Compound; Space group; Case; expt.; Functional; Result
GaIn5As2P4; P1, No. 1; -3% strain along [010], no Poisson relaxation; -; DFT (PBEsol); "harmonic average of the effective mass of holes over crystal directions 0.110 m₀; energy relative to the unstrained structure 8.290 meV/atom; axial stress under uniaxial loading (tensile positive) -3.497 GPa"
InF3; R-3c; -; volume = 15.19 Å³/atom (diffraction); DFT (PBE); volume per atom 16.4 Å^3/atom
intermetallic TiSn; P6_3/mmc, No. 194; -; -; rev-vdW-DF2; "mean density of states in a window of roughly ±0.2 eV centred on E_F 0.463 states/eV per atom; average band velocity magnitude at E_F 2.525 10⁵ m/s"
GaAl5P6; Cm; -2.4% uniaxial strain along [010], other dimensions held; -; HSE06@PBE; computed band gap 2.11 eV